Calculated properties

* hexagonal Be₃N₂: DFT (r2SCAN) C33 447.8 GPa, C44 182.5 GPa, Voigt-Reuss-Hill Poisson ratio ν_VRH 0.170, longitudinal sound velocity vl (polycrystalline) 13.20 km/s, polycrystalline transverse sound velocity 8.330 km/s, θD^el 1440 K
* V₃Mn (space group No. 123): DFT-PBEsol C13 144.3 GPa, C33 371.3 GPa, C44 75.84 GPa, Voigt-Reuss-Hill Poisson ratio ν_VRH 0.325, longitudinal sound velocity vl (polycrystalline) 7.006 km/s, polycrystalline transverse sound velocity 3.569 km/s
* ZrNbB₄ (space group No. 47), 1 + 1 superlattice: DFT-PBEsol longitudinal sound velocity vl (polycrystalline) 9.402 km/s, polycrystalline transverse sound velocity 5.915 km/s, θD^el 913.5 K
* CsGaSe₂ (space group No. 5): PET-OMAD-S (machine-learned potential) average volume per atom 37 Å^3/atom
* GaAl2PAs2 (space group P3m1): DFT (LDA) enthalpy of formation -0.5 eV per atom
* BaAu₂SnSe₄ (space group No. 23): PET-MAD-S 1.6 (machine-learned potential) enthalpy of formation -0.8 eV per atom
* hexagonal WO3 (space group P6/mmm): SOGGA calculated energy band gap 0.6 eV [measured: WO3 (hexagonal, P6/mmm): band gap = 2.74 eV (nanostructure, UV-vis diffuse reflectance)]
* YSc₃O₈ (space group No. 8): DFT (r2SCAN) (remark: doubtful: two programs disagree under PBEsol) calculated energy band gap 4.0 eV
* A15 Mo₃Ir: DFT (r2SCAN) density of states within about 0.4 eV of the Fermi energy 1.073 states/eV per atom, Hill shear modulus 118.4 GPa, Hill-averaged Young's modulus 314.0 GPa, C11 539.4 GPa, C12 182.1 GPa, C44 89.34 GPa
* Cu₂VTe₂S₂ (space group No. 35): HSEsol (remark: doubtful: it includes the strain energy of another functional's geometry) E_mix (ref. Cu₂VS₄ and Cu₂VTe₄, both P4̄2m) -39.14 meV per atom
* BaNiO₃ (space group No. 186), -1.5% uniaxial strain along [11-20]: hybrid DFT (HSE06) calculated energy band gap 3.2 eV
* fluorite-type CoSi₂, -3% uniaxial strain along [111], other dimensions held: DFT (r2SCAN) basal-plane resistivity due to electron-phonon scattering at 300 K 8.441 μΩ-cm, ρc (phonon-limited, 300 K) 8.368 μΩ-cm, total EPC strength λ 0.382, electronic MFP λe (T = 300 K) 11.61 nm [measured: unstrained CoSi2 (Fm-3m): resistivity = 17.2 μΩ cm (single crystal, 298 K, high residual resistivity from defects); unstrained CoSi2 (fluorite, Fm-3m): resistivity = 15 μΩ cm (298 K, approximate)]
* NbVN₂ (space group No. 174): PET-MAD-S 1.6 (machine-learned potential) lowest ω_opt(Γ) (< 0 if imaginary) 223.3 cm^-1
* Cu2GaGe3 (space group P-4m2): DFT-PBEsol (remark: without LO-TO splitting) highest Γ-point phonon frequency 214 cm^-1
* SrCu₂Te₂ (space group No. 139): LDA (VWN) direction-averaged hole mass mh (harmonic mean) 0.455 m₀
* Fr2TlInCl6 (space group Fm-3m): hybrid DFT (HSE06) calculated minimum direct band gap 4.279 eV
* 2H-SnS₂, +2.4% uniaxial strain along [11-20], other dimensions held: r2SCAN+D3(BJ) calculated energy band gap 1.6 eV [measured: unstrained SnS2 (berndtite, P-3m1): band gap = 2.1 eV]
* In₂GeBi₂ (space group No. 12), on the lattice of In2SnBi2: PET-OMat-S (machine-learned potential) (remark: without LO-TO splitting) highest Γ-point phonon frequency 107 cm^-1
* WAu₅ (space group No. 155): DFT (r2SCAN) (remark: doubtful: the cells may be in different spin or electronic states, so their differences needn't come from the stated change) out-of-plane (c-axis) ρλ product 11.09 10⁻¹⁶ Ω m²
* MgAl₂GeO₆ (space group No. 146): DFT (r2SCAN) calculated minimum direct band gap 5.403 eV
* elpasolite Cs₂KAlF₆: DFT-PBEsol lowest ω_opt(Γ) (< 0 if imaginary) 68.39 cm^-1, direction-averaged lattice contribution to the thermal conductivity at 300 K 1.146 W/m·K, orientation-averaged phonon thermal conductivity at 300 K for isotopically pure material 1.147 W/m·K
* CoFCl (space group P21/m): rVV10 lowest ω_opt(Γ) (< 0 if imaginary) 85.39 cm^-1
* NbV₇Ru₄ (space group No. 8): DFT (r2SCAN) incompressibility 245 GPa
* Y5SbAs4 (space group Immm): DFT (LDA) density of states within about 0.2 eV of the Fermi energy 0.125 states/eV per atom